Computed values

[DFT (r2SCAN)] YInO3 [Pnma], +1.5% biaxial strain in the (001) plane: lowest zone-centre optic mode frequency (negative when imaginary) = 63.34 1/cm
[PET-OMAD-S (machine-learned potential)] InAlS2 [I212121]: lowest zone-centre optic mode frequency (negative when imaginary) = -53.64 1/cm
[DFT (PBEsol)] KAgPtF6 [P312]: lowest zone-centre optic mode frequency (negative when imaginary) = 25.64 1/cm, ⟨ε∞⟩ = 2.489, direction-averaged n(0) = 1.578, signed birefringence (nε − nω) = -0.182
[DFT (PBEsol)] BaSrYAsO6 [F-43m]: lowest zone-centre optic mode frequency (negative when imaginary) = -47.19 1/cm, ⟨ε∞⟩ = 4.342, direction-averaged n(0) = 2.084, signed birefringence (nε − nω) = 0.000
[DFT (r2SCAN)] Rb₂AuI [R3̄m, rhombohedral]: lowest zone-centre optic mode frequency (negative when imaginary) = 43.05 1/cm, ⟨ε∞⟩ = 3.083, direction-averaged n(0) = 1.756, signed birefringence (nε − nω) = -0.006
[SevenNet-l3i5 (machine-learned potential)] L21 Co₂FeAl, under uniaxial strain of -3.6% in the [001] direction, other dimensions fixed: lowest zone-centre optic mode frequency (negative when imaginary) = 195.8 1/cm
[DFT (r2SCAN)] CdAlSbSe [R3m, rhombohedral]: lowest zone-centre optic mode frequency (negative when imaginary) = 44.63 1/cm
[DFT (PBEsol)] half-Heusler titanium cobalt antimonide, +1.5% (001) biaxial strain: lowest zone-centre optic mode frequency (negative when imaginary) = 222.9 1/cm, orientation-averaged phonon thermal conductivity at 300 K = 21.31 W/m·K, κph(300 K) perpendicular to the c axis = 20.77 W/m·K, c-axis κ_lat at 300 K = 22.38 W/m·K, mean κ_lat of the monoisotopic crystal at T = 300 K = 21.84 W/m·K; vs experiment: unstrained TiCoSb (F-43m): thermal conductivity = 19 W/(m K) (polycrystal, 295 K), thermal conductivity = 25 W/(m K) (300 K); unstrained TiCoSb (half-Heusler, F-43m): thermal conductivity = 24 W/(m K) (298 K)
[DFT (PBEsol)] beta-BaZrP₂O₈: lowest zone-centre optic mode frequency (negative when imaginary) = -46.76 1/cm
[DFT (r2SCAN)] SrYAl₄ [F4̄3m, cubic], +1% biaxial strain in (110), no Poisson relaxation: lowest zone-centre optic mode frequency (negative when imaginary) = 137.1 1/cm
[SevenNet-l3i5 (machine-learned potential)] CaAg [Cmcm, orthorhombic]: lowest zone-centre optic mode frequency (negative when imaginary) = 74.20 1/cm
[DFT (PBEsol)] Sr₂Pd₃In [R3̄m, rhombohedral]: lowest zone-centre optic mode frequency (negative when imaginary) = 63.93 1/cm
[PET-OMat-S (machine-learned potential)] RuAl₅ [P2/m, monoclinic]: lowest zone-centre optic mode frequency (negative when imaginary) = 124.5 1/cm
[PET-MAD-S 1.6+D3(BJ) (machine-learned potential)] CdSiN₂ [I4̄2d, tetragonal], +1.2% (001) biaxial strain: lowest zone-centre optic mode frequency (negative when imaginary) = 126.3 1/cm
[hybrid DFT (HSE06)] W₂P₃ [P6̄m2, hexagonal]: lowest zone-centre optic mode frequency (negative when imaginary) = 117.1 1/cm
[DFT (r2SCAN)] Ta₂NbWRu₂ [Cmmm, orthorhombic], ε_[001] = -1.5%, uniaxial: lowest zone-centre optic mode frequency (negative when imaginary) = 100.8 1/cm
[PET-OMat-S (machine-learned potential)] Cd4HgS4Te [Imm2], +2% biaxial strain in the (001) plane: lowest zone-centre optic mode frequency (negative when imaginary) = 28.53 1/cm
[DFT-LDA] In₂CdF₄ [I4/mmm, tetragonal], +2.4% (001) biaxial strain: lowest zone-centre optic mode frequency (negative when imaginary) = 61.04 1/cm
[DFT-LDA] BaPt₃Cu₂ [P6/mmm, hexagonal]: lowest zone-centre optic mode frequency (negative when imaginary) = 68.86 1/cm
[DFT (PBEsol)] TiPdS₂ [P6̄m2, hexagonal]: lowest zone-centre optic mode frequency (negative when imaginary) = 89.39 1/cm
[DFT (PBEsol)] AgSb₃S₆ [C2/m, monoclinic]: lowest zone-centre optic mode frequency (negative when imaginary) = 37.48 1/cm
[HSE06+D3(BJ)] 1T-platinum diselenide [P3̄m1, trigonal], sheared by +0.75% between the [112̄0] and [0001] axes (remark: doubtful: it relaxed to a cell whose proportions differ from the given one's by over 8%): lowest zone-centre optic mode frequency (negative when imaginary) = 188.1 1/cm
[DFT (r2SCAN)] ordered SrS₀.₂₅Se₀.₇₅ [Cmmm, orthorhombic], in the unit cell of Ba₄SSe₃: lowest zone-centre optic mode frequency (negative when imaginary) = 58.17 1/cm, ⟨ε∞⟩ = 4.348, direction-averaged n(0) = 2.085
[DFT (PBEsol)] CaAgBi [F4̄3m, cubic]: lowest zone-centre optic mode frequency (negative when imaginary) = 108.7 1/cm
[hybrid DFT (HSE06)] CuCo₂Al₃ [P4/mmm, tetragonal], in the unit cell of AgCo₂Al₃: lowest zone-centre optic mode frequency (negative when imaginary) = 77.96 1/cm
[DFT (r2SCAN)] Rb2Ag2SeTe [P-6m2]: lowest zone-centre optic mode frequency (negative when imaginary) = 39.42 1/cm
[DFT (PBEsol)] TiVNi₂Si₄ [P4/mmm, tetragonal]: lowest zone-centre optic mode frequency (negative when imaginary) = 68.81 1/cm
[DFT (PBEsol)] BaLaZn2Ga2 [P-3m1]: lowest zone-centre optic mode frequency (negative when imaginary) = 50.06 1/cm, phonon-limited in-plane resistivity ρab at 300 K = 37.13 μΩ cm, ρph(300 K) along c = 119.2 μΩ cm, electron-phonon mass enhancement parameter λ = 0.369, mean free path of electrons at 300 K = 6.590 nm
[DFT-LDA] ordered Sn₀.₂₅Si₀.₇₅ [P3̄m1, trigonal]: lowest zone-centre optic mode frequency (negative when imaginary) = 49.69 1/cm
[DFT (PBEsol)] TiW [Fd-3m]: lowest zone-centre optic mode frequency (negative when imaginary) = 147.1 1/cm
[rVV10] MnTe2 [P-3m1], on the lattice of VTe2: lowest zone-centre optic mode frequency (negative when imaginary) = 94.70 1/cm
[DFT (PBEsol)] HfZrCuZn [P4mm]: lowest zone-centre optic mode frequency (negative when imaginary) = 106.9 1/cm